DFT results

DFT (PBE) run on tetragonal Ru4Co3Ni (space group P4/mmm, no. 123) finished: magnetic moment per atom = 0.7 μB/atom
DFT (PBEsol) run on tetragonal BaCoAgIn2 (space group I4mm, no. 107) (remark: doubtful) finished: magnetic moment per atom = 0.1 μB/atom
PBE0 run on tetragonal NaMnBi (space group P4/nmm, no. 129) finished: magnetic moment per atom = 0.0 μB/atom
rev-vdW-DF2 run on orthorhombic manganese dioxide (MnO2) (space group Pnnm, no. 58) finished: magnetic moment per atom = 0.0 μB/atom
DFT (PBE) run on CoNiIn (space group P3m1) finished: magnetic moment per atom = 0.4 μB/atom
LDA+SOC run on cubic perovskite barium ruthenate (space group Pm-3m, no. 221) finished: magnetic moment per atom = 0.2 μB/atom; vs measured: saturation moment per atom 0.16 μB (3C cubic perovskite)
vdW-DF-cx run on thiospinel CuV2S4, pressurized to 1.5 GPa finished: magnetic moment per atom = 0.4 μB/atom
DFT (PBEsol) run on monoclinic CoZnO2 (space group Cm, no. 8), (001) in-plane biaxial strain of -0.75% finished: magnetic moment per atom = 0.0 μB/atom
DFT (PBE) run on orthorhombic Lu2NiSi3 (space group Pnnm, no. 58) finished: magnetic moment per atom = 0.0 μB/atom
PBE+U run on orthorhombic EuCoAl4 (space group Pmma, no. 51) finished: magnetic moment per atom = 0.0 μB/atom
vdW-DF-C09 run on TiV3O8 (space group P2/m), at 10 GPa finished: magnetic moment per atom = 0.2 μB/atom
DFT (PBEsol) run on Fe2PtPd9 (space group P4/mmm) finished: magnetic moment per atom = 0.8 μB/atom
DFT (PBE) run on orthorhombic CrVSe4 (space group Imma, no. 74), pressurized to 2 GPa finished: magnetic moment per atom = 0.4 μB/atom
DFT (PBEsol) run on hexagonal Ti4CrAlN2 (space group P-6m2, no. 187), +1% uniaxial strain parallel to [0001] finished: magnetic moment per atom = 0.3 μB/atom
DFT (PBE) run on rhombohedral AsMn2SbO6 (space group R3m, no. 160), (0001) in-plane biaxial strain of -1.5% finished: magnetic moment per atom = 0.8 μB/atom
DFT (r2SCAN) run on magnetite (Fe3O4) (space group Fd-3m) finished: magnetic moment per atom = 0.6 μB/atom; vs measured: saturation moment per atom 0.571 μB (cubic, low temperature)
DFT (PBEsol) run on orthorhombic KLaCrO4 (space group Cmmm, no. 65), Amm2 configuration, 67% heteroatomic pairs finished: magnetic moment per atom = 0.3 μB/atom
DFT (PBEsol) run on Heusler MnRh2Sn (space group Fm-3m) finished: magnetic moment per atom = 1.2 μB/atom; vs measured: saturation moment per atom 0.775 μB (Heusler, 5 K)
vdW-DF-C09 run on Li2CrF6 (space group P42/mnm), -0.5% uniaxial strain along [001] finished: magnetic moment per atom = 0.2 μB/atom
SCAN run on cubic Ni3Pt (space group Pm-3m, no. 221), in the Ni3Fe lattice finished: magnetic moment per atom = 0.6 μB/atom; vs measured: unstrained Ni3Pt (Cu3Au type (L1_2), ordered, Pm-3m): saturation moment per atom 0.38 μB (annealed, ordered; extrapolated to 0 K)
AM05 run on CuFePt2F12 (space group P-1), -0.75% uniaxial strain along [100] finished: magnetic moment per atom = 0.3 μB/atom
rVV10 run on CdCl2-type manganese(II) chloride (remark: not the ground state) finished: magnetic moment per atom = 1.7 μB/atom
DFT (r2SCAN) run on orthorhombic RbAgNiO2 (space group Cccm, no. 66) finished: magnetic moment per atom = 0.0 μB/atom
vdW-DF2 run on orthorhombic NbVO4 (space group Cmmm, no. 65) finished: magnetic moment per atom = 0.3 μB/atom
DFT (LDA) run on GaFeO3 (space group R-3), -4.5% uniaxial strain along [1-100] finished: magnetic moment per atom = 0.0 μB/atom; vs measured: unstrained GaFeO3 (orthorhombic Pc2_1n, Pna21): saturation moment per atom 0.09 μB (ceramic, 5 K, vibrating sample magnetometry)
DFT (r2SCAN) run on tetragonal barium iron niobate (Ba2FeNbO6) (space group P4/mmm, no. 123), AFM, alternating (100) planes finished: magnetic moment per atom = 0.0 μB/atom
LAK run on orthorhombic KTiOS (space group Pmm2, no. 25) finished: magnetic moment per atom = 0.2 μB/atom
DFT (PBE) run on CoPtPdMn (space group Pmmm), -0.8% uniaxial strain along [010] finished: magnetic moment per atom = 0.0 μB/atom
DFT (PBE) run on tetragonal BaNiAuGa2 (space group P4/nmm, no. 129) finished: magnetic moment per atom = 0.0 μB/atom
DFT (PBEsol) run on rhombohedral SrTi2B2O7 (space group R32, no. 155), +1.5% uniaxial strain parallel to [11-20] finished: magnetic moment per atom = 0.2 μB/atom
DFT (PBEsol) run on La3FeAl2O9 (space group P4/mmm), -1% biaxial strain in the (001) plane (remark: doubtful) finished: magnetic moment per atom = 0.2 μB/atom
DFT (PBE) run on ScCo3Al9 (space group R32) finished: magnetic moment per atom = 0.0 μB/atom